First-principles data

| compound | symmetry | case | theory | remark | result | measured |
|---|---|---|---|---|---|---|
| In2Ga4P3As3 | No. 115 | - | HSE06 | - | calculated width of the largest electronic gap close to E_F 1.458 eV; calculated HOMO-LUMO gap 1.458 eV | - |
| ordered Hf0.75Ti0.25Te2 | - | selenium on the tellurium site (next to 3 Hf) in a sheet, 1/24 substitution | HSE12 | - | calculated width of the largest electronic gap close to E_F 0.266 eV; calculated HOMO-LUMO gap 0.266 eV | - |
| stannite Cu2ZnSiTe4 | I-42m | - | r2SCANh | - | calculated width of the largest electronic gap close to E_F 1.134 eV; calculated HOMO-LUMO gap 1.134 eV | band gap 1.47 eV (stannite, 300 K, direct) |
| CaV2O5 | No. 59 | - | r2SCAN50 | doubtful | calculated width of the largest electronic gap close to E_F 7.947 eV | - |
| Cs2NaInBr6 | No. 225 | - | DD-RSH-CAM | - | calculated width of the largest electronic gap close to E_F 4.477 eV; calculated HOMO-LUMO gap 4.477 eV | - |
| CsHPtF6 | No. 5 | iron on the platinum site, 1/4 substitution | HISS | doubtful | calculated width of the largest electronic gap close to E_F 2.333 eV | - |
| ordered PbS0.25Se0.5Te0.25 | No. 160 | - | PBEsol | - | calculated width of the largest electronic gap close to E_F 0.293 eV; calculated HOMO-LUMO gap 0.293 eV | - |
| ordered ZnSe0.375Te0.625 | No. 156 | - | r2SCAN | - | calculated width of the largest electronic gap close to E_F 1.033 eV; calculated HOMO-LUMO gap 1.033 eV | - |
| ordered Mg0.125Cd0.5Zn0.375S | No. 6 | - | LDA | - | calculated width of the largest electronic gap close to E_F 1.101 eV; calculated HOMO-LUMO gap 1.101 eV | - |
| Cu3Nb2O8 | No. 2 | zinc on the niobium site, 1/4 substitution | r2SCAN | not the ground state | calculated width of the largest electronic gap close to E_F 0.259 eV; calculated HOMO-LUMO gap 0.259 eV | Cu3Nb2O8 (P-1): band gap 2.5 eV (film, 145 nm, 295 K, UV-vis absorption edge) |
| cubic SnTe | - | - | HSE06 | - | calculated width of the largest electronic gap close to E_F 0.262 eV; calculated HOMO-LUMO gap 0.262 eV | band gap 0.18 eV (rock salt) |
| chalcopyrite MgSiAs2 | - | - | sX-LDA | - | calculated width of the largest electronic gap close to E_F 1.538 eV; calculated HOMO-LUMO gap 1.538 eV | band gap 1.83 eV |
| AgF | No. 194 | magnesium on the silver site, 1/18 substitution | HSE06 | - | calculated width of the largest electronic gap close to E_F 1.383 eV; calculated HOMO-LUMO gap 0.000 eV | undoped AgF (Fm-3m): band gap 2.8 eV (4.8 K) |
| SrMnTeO6 | No. 149 | neutral native manganese interstitial, cell size N_atoms = 27 | HSE06 | doubtful | calculated width of the largest electronic gap close to E_F 1.439 eV | - |
| rock-salt AgCl | - | - | r2SCAN | - | calculated width of the largest electronic gap close to E_F 1.475 eV; calculated HOMO-LUMO gap 1.475 eV | band gap 3.25 eV (NaCl structure, indirect, at low temperature) |
| ordered Hf0.5Zr0.5S0.5Se1.5 | - | neutral selenium vacancy (site 1 of 3) in a sheet, cell size N_atoms = 48 | HSE06 | doubtful: a hybrid seldom loses a moment, so this one has probably kept a false state from its start | calculated width of the largest electronic gap close to E_F 1.488 eV; total spin moment m_s of the cell 0.000 Bohr magnetons; largest on-site spin moment 0.023 Bohr magnetons | - |